DFT results

Within r2SCAN+D3(BJ), delafossite LaCuO2 (R-3m) is found to have an electron effective mass of 0.72 m_e. As measured, Li2CaGeO4 (I-42m) has a volume of 10.89 Å³/atom (diffraction). Within rigid-ion Morse (force field), Li2CaGeO4 (I-42m) is found to have a volume of 11 Å³/atom. Within PBEsol, Hf2MoTiN4 (I4/mmm) is found to have a formation energy of -1.5 eV/atom. cubic double perovskite Ba2MgWO6 (P = 5 GPa) was studied in PBEsol, where its lowest optical phonon at the zone centre (negative if imaginary) equals 127.5 cm⁻¹, its mean lattice thermal conductivity at 300 K equals 7.866 W/(m K) and its mean lattice thermal conductivity at 300 K with a single isotope of each element equals 7.982 W/(m K). half-Heusler LiCdAs was studied in PET-OMAD-S (machine-learned potential), where its bulk modulus equals 48 GPa. LiBeAs (P4/nmm) (using the LiBeP cell parameters) was studied in GW (G0W0@PBE), where its computed smallest direct gap equals 2.142 eV. In the lab, unstrained Sn (diamond cubic (alpha), Fd-3m) shows a bulk modulus of 43 GPa. α-Sn (Fd-3m) (under biaxial strain of -3% in the (001) plane) was studied in PBEsol, where its bulk modulus equals 49 GPa. Measurements on TiAl (tetragonal P4/mmm) find a = 2.831, c = 4.067 Å (phase in multiphase Ta-doped Ti-Al alloy, XRD Rietveld refinement). Measurements on TiAl (γ, P4/mmm) at ambient pressure find a density of 3.83 g/cm³. Within PBEsol, γ-TiAl (P4/mmm) (P = 6 GPa) is found to have a lattice constant a of 2.756 Å, a lattice constant c of 3.969 Å, a density of 4.123 g/cm³, a mean distance to the nearest neighbour of 2.756 Å, a shortest distance from Al to its first shell of neighbours of 2.756 Å and a longest distance from Al to its first shell of neighbours of 2.781 Å. Within GFN1-xTB (tight binding), Cu4BrCl3 (P-43m) is found to have a volume of 22 Å³/atom. Ta2CuAl5 (P4/mmm) was studied in PET-OMAD-S (machine-learned potential), where its formation energy equals -0.2 eV/atom. NiAs-type AuSn (P = 6 GPa) was studied in PW91, where its density of states within about 0.2 eV of the Fermi level equals 0.313 states/eV per atom and its mean Fermi velocity equals 11.64 10⁵ m/s. Within PBEsol, TiNiSi (F-43m) (at 15 GPa) (remark: without LO-TO splitting) is found to have a highest zone-center phonon of 389 cm-1. LaAuGa (P63/mmc) was studied in vdW-DF-C09, where its volume equals 23 Å³/atom. In the lab, BAs (F-43m) at ambient pressure shows a volume of 13.63 Å³/atom (diffraction). Within PET-OMat-S (machine-learned potential), cubic BAs (F-43m) (P = 4 GPa) is found to have a volume of 14 Å³/atom. Measurements on MgCd (Pmma) find a volume of 21.31 Å³/atom (diffraction). Within LDA, B19 MgCd is found to have a volume of 19 Å³/atom. WGeC2 (R3m) was studied in MACE-MPA-0 (machine-learned potential), where its bulk modulus equals 186 GPa.